Calculated properties

Task: estimate the full matrix elements in PBEsol, on HSE06's bands result for RbMg₄As₂P (P4/mmm).
Answer: full-matrix-element electron mobility 87 cm²/(V s) and mobility of holes computed using the full matrix elements 17 cm²/(V s)

Q: What does r2SCAN meta-GGA give for ThHfN₂ (R3̄m)?
A: The bulk modulus B0 is 217 GPa.

Q: What does r2SCAN+rVV10 give for Ba₂CuGeSi₂ (Imm2)?
A: The total magnetic moment per atom is 0.00 μ_B/atom.

Q: What does r2SCAN meta-GGA give for the (021) surface of Li2ZrO3 (C2/m)?
A: The surface energy γ is 0.87 J/m².

Q: What does TASK give for Sr₄GeN₄ (P2₁/c)?
A: The calculated offset of the lowest direct gap above the band gap from the TASK meta-GGA is 0.07 eV.

Q: What does r2SCAN meta-GGA give for Hf₃AlB₈ (P6/mmm)?
A: The electrical resistivity due to phonon scattering at 300 K in the direction of highest conductivity, calculated with r²SCAN is 10.47 μΩ·cm, the r2SCAN electrical resistivity anisotropy ratio (max/min) is 1.52, the r2SCAN electron-phonon resistivity at 77 K in the Ziman approximation is 0.83 μΩ·cm, the temperature coefficient of the phonon-limited resistivity at 300 K in r2SCAN is 0.511 % per K, the Drude relaxation time at 300 K (r2SCAN) is 25.2 fs and the r2SCAN plasma frequency is 4.05 eV.

Task: estimate the r2SCAN meta-GGA result for the (210) surface of Mg3SbN (Pm-3m).
Answer: surface energy γ 1.11 J/m²

Q: What does r2SCAN meta-GGA give for antiperovskite Lu₃AlC?
A: The ρ is 8.92 g/cc, the energy relative to competing phases is -109 meV atom⁻¹, the cohesive energy is 5.42 eV/atom and the DOS(EF) is 0.09 per eV per atom.

Task: estimate the r2SCAN+rVV10 result for Tl2ThTe3 (C2/m).
Answer: highest principal lattice thermal conductivity (LTC) at 300 K from an r2SCAN phonon BTE calculation 0.87 W/m·K

Task: estimate the r2SCAN meta-GGA result for Sc4AsTe3 (Pm-3m).
Answer: ρ 5.47 g/cc, energy relative to competing phases 126 meV atom⁻¹, cohesive energy 4.54 eV/atom and DOS(EF) 0.61 per eV per atom

Q: What does G0W0 with spin-orbit coupling give for GaO (Imm2)?
A: The calculated band gap is 3.64 eV.

Q: What does Boltzmann equation in r2SCAN+rVV10 give for Gd₂SnI₂ (P3̄m1) (remark: without scattering by spins)?
A: The κL,max/κL,min (r2SCAN+vdW, 300 K) is 7.2, the lowest principal lattice thermal conductivity at 300 K from the phonon Boltzmann equation with r2SCAN force constants is 0.70 W/m·K and the average κL at 300 K (BTE, r2SCAN) is 3.58 W/m·K.

Task: estimate the G0W0@r2SCAN, with spin-orbit coupling where it matters, at 300 K result for Ba3Hf2O7 (I4/mmm).
Answer: m*_DOS (holes, G0W0) 6.63 m_e

Task: estimate the Boltzmann transport in two models of scattering (r2SCAN's bands fitted to HSE06's, with spin-orbit coupling) result for CuGePS (R3m) (temperature: 600, bands: hse06, doping: 19).
Answer: dual-sign Seebeck coefficient at 600 K -191 uV/K

Task: estimate the r2SCAN+rVV10 result for the orthorhombic Sb₂Se₃(100) surface.
Answer: IP 5.33 eV
As measured, it has an ionisation energy of 5.13 eV (orthorhombic, Pbnm setting, (100) face, XPS valence band edge and secondary electron cut-off).

Q: What does r2SCAN meta-GGA give for Pt5Ag7 (Pm)?
A: The bandwidth of hyperbolic dispersion is 0.00 eV, the C* is 5, the color coordinate L* is 82, the red–green coordinate a* is 2, the b* color value (+ yellow, − blue) is 4 and the minimum plasma energy over polarizations is 4.20 eV.

Q: What does r2SCAN+D4 give for the Ge₂Te₃(101̄3) surface (P3̄1m)?
A: The workfunction is 4.88 eV.

Task: estimate the r2SCAN meta-GGA result for Ti₆ON₂ (P3̄1m).
Answer: average volume per atom 12.3 Å³ per atom

Q: What does HSE06 hybrid DFT give for Sr₂Ti₃O₈ (C2/m)?
A: The calculated band gap is 4.55 eV.

Task: estimate the r2SCAN meta-GGA result for NbVCr (Imma) (remark: the magnetic order is undecided).
Answer: total magnetic moment per atom 0.00 μ_B/atom

Task: estimate the r2SCAN meta-GGA result for Ba₃Hg₄Pb₇ (C2/m).
Answer: average volume per atom 32.4 Å³ per atom

Q: What does HSE06+D3 give for Ga₄SnSb₂Se (I4̄2m)?
A: The formation enthalpy is -0.21 eV/atom.

Task: estimate the DD-r2SCANH with spin-orbit coupling result for Ca₄CdS₅ (R3m).
Answer: offset of the lowest direct gap above the band gap computed with DD-r²SCANH 0.00 eV

Q: What does r2SCAN meta-GGA give for Hf₂Zr₂C₃O (R3̄m)?
A: The ρ is 9.75 g/cc, the energy relative to competing phases is 34 meV atom⁻¹, the cohesive energy is 7.75 eV/atom and the DOS(EF) is 0.30 per eV per atom.